First-principles data

Crystal  Symmetry  Functional  Atomic volume [A^3/atom]  experiment
Cu2GeSe3  Cc, monoclinic  DFT-PBE  22  volume = 21.48 Å³/atom (293 K, diffraction)